Calculated properties

formula & symmetry & system & functional & calculated lowest direct band-gap energy E$_{dir}$ [eV] & experimental value \\
\hline
tetragonal SnGeO$_2$ & P4/nmm, no. 129 & - & HSE03 & 2.476 & - \\
rhombohedral AsAlO$_3$ & R3m, no. 160 & P = 4.5 GPa & PBEsol+D3(BJ) & 4.223 & - \\
PtSnSe$_4$ & - & 2D form & HSE06@PBE & 1.873 & - \\
GaB3N2As2 & Pmm2 & - & PW91 & 1.095 & - \\
MgCd2Zn5S8 & P3m1 & - & MS2 & 1.988 & - \\
PtHfS$_2$Se$_2$ & - & 2D form & HSE03 & 1.497 & - \\
tetragonal Ta$_2$BiAgO$_7$ & P4/mmm, no. 123 & - & DFT-PBEsol & 1.936 & - \\
diamond (C) & - & +5.4% shear deformation between [110] and [001] & GW (G₀W₀@PBE) & 6.390 & C (Fd-3m): smallest direct gap 7.06 eV (extrapolated to 0 K, by spectroscopic ellipsometry, on type IIa diamond, or 7.14 eV by another analysis of the spectra) \\